Computed values

## La₂MnPt₉ (P4/mmm)
AM05 results
mean density of states in a window of roughly ±0.4 eV centred on EF: 0.705 states/eV per atom
spin polarization P close to the Fermi level: 13.13 %
maximum atom-resolved spin moment: 3.792 μB

## NiSn2 (Pnma)
r²SCAN results
calculated bandgap energy: 0.00 eV

## Rb4IrO4 (C2/m), neutral Rb vacancy (4-fold site), 36-atom cell
r²SCAN0 results
net μ_spin per cell: 11 μB
maximum atom-resolved spin moment: 1.482 μB

## Ti4C2AsSe (P-6m2), neutral Ti interstitial, 32-atom cell, from the pure elements
r²SCAN results
formation energy: 3.78 eV

## Ge₄Ni₃PtRu₃ (P3m1)
SOGGA results
mean density of states in a window of roughly ±0.4 eV centred on EF: 0.738 states/eV per atom

## As₂Ga₃P (Cc), (010) facet, 11.8 Å thin film
TASK results
calculated bandgap energy: 1.72 eV

## NbCu2 (P63/mmc), (10-10) surface, 8.4 Å film
HSE results
calculated bandgap energy: 0.00 eV

## Co₃Ge₂Zn₂ (R-3m), substitutional Pd on the Co site (11-fold site), 1 of 12 replaced
r²SCAN+rVV10 results
mean density of states in a window of roughly ±0.4 eV centred on EF: 0.589 states/eV per atom

## Sc5CoNi4 (P4/mmm)
GGA-PBEsol results
E_form: -0.47 eV atom⁻¹

## HfS₃ (P2₁/m)
HSE results
calculated width of the largest electronic gap close to EF: 2.051 eV
calculated E_LUMO − E_HOMO: 2.051 eV
expt.: band gap = 2.45 eV (monoclinic P2_1/m, single crystal, UV-VIS absorption)

## PdTe₄ (Pmna)
LDA results
mean density of states in a window of roughly ±0.4 eV centred on EF: 0.514 states/eV per atom

## Br₆Ca₂Mn, substitutional Te on the Br site (next to 2 Ca and 1 Mn) in a sheet, 1 of 18 replaced
r²SCAN results
remark: doubtful
electron affinity χ: 5.68 eV

## Au₅Sn (R32)
GGA-PBEsol results
a-axis length: 5.080 Å
lattice constant c: 14.40 Å
expt.: a = 5.092, c = 14.333 Å (diffraction)

## MgPb2S2Se (P-3m1), (11-20) surface, 8.1 Å film
LDA results
electron affinity χ: 3.56 eV

## AsK₂Pb₂Sb (P3m1)
OFR2 results
calculated smallest direct gap: 0.566 eV

## Au₂Cu₃InSn₆ (R-3), (11-20) facet, 3.7 Å thin film
HSE12s results
remark: doubtful
mean density of states in a window of roughly ±0.2 eV centred on EF: 0.256 states/eV per atom

## ordered GeS₀.₅Se₀.₅, nanosheet
LDA results
electron affinity χ: 3.62 eV

## Co₂Hf₃Rh (Cmmm)
MACE-MPA-0 (machine-learned potential) results
V/N: 16.3 Å3/atom

## MgNb₂S₄ (Pnnm), (100) facet, 8.6 Å thin film
r²SCAN+SOC results
remark: doubtful: it includes the strain energy of another functional's geometry
E_surf: 1.56 J/m^2

## S₂Se (P1)
HSE06+D3(BJ) results
calculated width of the largest electronic gap close to EF: 2.228 eV
calculated E_LUMO − E_HOMO: 2.228 eV

## HfZr3Mo2Ge4 (Amm2)
GGA-PBEsol results
V/N: 17.3 Å3/atom

## CoPdY₄ (C2/c), (001) facet, 7.6 Å thin film
r²SCAN+rVV10 results
calculated bandgap energy: 0.00 eV

## Au₄BaPd₂ (I4/mmm), neutral vacant Au site, 28-atom supercell, referenced to the pure elements
optB88-vdW results
remark: doubtful: it includes the strain energy of another functional's geometry
formation energy: 0.77 eV

## In4PAs2Sb (I-4), C substituting for As (site 2 of 2), 1 in 8
PET-OMAD-S (machine-learned potential) results
substitution energy E_sub: 3.22 eV

## SrPt4B (P6/mmm), Ir substituting for Pt (6-fold site), 1 in 24
GGA-PBEsol results
mean density of states in a window of roughly ±0.4 eV centred on EF: 0.567 states/eV per atom

## Hf6PtSe2 (P31m)
HSE results
mean density of states in a window of roughly ±0.4 eV centred on EF: 0.428 states/eV per atom

## CN₄Ti₈ (R-3m), neutral vacant Ti site (4-fold site), 26-atom supercell, referenced to the pure elements
r²SCAN-L results
remark: doubtful: it includes the strain energy of another functional's geometry
formation energy: 3.91 eV

## hexagonal Si₂W (P6₂22), substitutional Ce on the W site, 1 of 9 replaced
SevenNet-0 (machine-learned potential) results
substitution energy E_sub: -0.18 eV

## ordered PdIn₀.₅Ga₀.₅ (P6₃/mmc), (11-20) facet, 8.3 Å thin film
WC results
remark: doubtful: it includes the strain energy of another functional's geometry
E_surf: 1.30 J/m^2

## FeP₄Ru (P2/m), (110) facet, 12.2 Å thin film
GGA-PBEsol results
E_surf: 1.73 J/m^2

## In₄PtSc₅ (P4/mmm), (101) facet, 9.6 Å thin film
r²SCAN results
work function φ: 3.53 eV

## ordered PdIn₀.₇₅Al₀.₂₅ (P4/mmm), (110) facet, 8.9 Å thin film
HSE12 results
work function φ: 4.56 eV